Computed values

crystal  symmetry  case  method  remark  calculated band gap [eV]  experimental value
ordered HgS0.5Te0.5  No. 122  -  PBEsol  -  0.00  -
YInCu2O4  No. 166  superlattice with a 1 + 1 repeat  HSE06  -  1.91  -
ZnHfF6  No. 148  -  HSE06  -  8.68  -
YGaF6  R-3  on the lattice of InGaF6  r2SCAN  -  7.94  -
ZrMoSe3Te  No. 156  +1.5% shear, axes [1-100] and [0001]  MS2  -  0.00  -
Fr2AsOCl4F  No. 107  uniaxial strain ε = -2.4% along [001]  r2SCAN  -  2.35  -
alpha-WO3  No. 130  under biaxial strain of +1% in the (001) plane  HISS  doubtful  2.40  unstrained WO3 (phase not stated): band gap = 2.8 eV (indirect, approximate)
B2 IrAl  No. 221  uniaxial strain ε = -0.75% along [001]  HSE06  -  0.00  -
TaW2Mo  Immm  -  HSE06  -  0.00  -
YGaO3  No. 161  -  HSE06  -  5.62  -
SrRuO3  No. 140  under biaxial strain of -1% in the (110) plane  HSE06  -  0.00  unstrained SrRuO3 (Pnma): band gap = 0 eV (a metal, no gap)
In4NAs2Sb  No. 121  under 0.5 GPa  WC  -  0.00  -
CsNbF6  No. 166  -  SCAN+rVV10  -  6.03  -
In2Al3P4Sb  R3m  +1% biaxial strain in the (11-20) plane  DSH  -  1.16  -
Zr4BN3  No. 221  -  LDA (VWN)  -  0.00  -
VTi2SiC4  No. 156  -  WC  -  0.00  -
Zr7Au  P4/mmm  on the lattice of Nb7Au  HSE06  -  0.00  -
ScGeSbSe4  No. 160  -  HSEsol  -  0.43  -
BaAsO3  R3m  -  r2SCAN+D4  -  2.08  -
CoGe2  No. 64  +1.8% shear, axes [001] and [100]  PBEsol  -  0.00  unstrained CoGe2 (phase not stated): band gap = 0 eV (metallic, no gap)
In7PAs6  No. 160  uniaxial strain ε = +1% along [11-20]  HISS  -  0.86  -
MoSiGe  No. 153  ε_biax = +1.5% in the (0001) plane, all other strains zero  HISS  -  0.64  -
LiScTe2  P-3m1  -  DD-RSH-CAM  -  1.39  -
Zn2GaNO2  No. 36  -  r2SCAN+rVV10  -  1.52  -
RbIBr2  No. 194  -  HSE06  -  3.06  -
Mn2P  No. 129  -  HSE06  not the ground state  0.00  Mn2P (P-62m): band gap = 0 eV (a metal, no gap)
Zr2GeC  No. 160  keeping the Ti2GeC lattice  HSE06  -  0.00  -
TiZrIn  I4mm  -  HISS  -  0.00  -
Hf3SnO8  No. 121  -  GW (G0W0@r2SCAN)  -  5.69  -
IrB4  No. 166  keeping the NiB4 lattice  HSE06  -  0.00  -
TlZnInCl6  No. 149  -  optB88-vdW  -  2.87  -
YRu2GeSi  No. 107  under biaxial strain of +2% in the (001) plane  PBEsol  -  0.00  -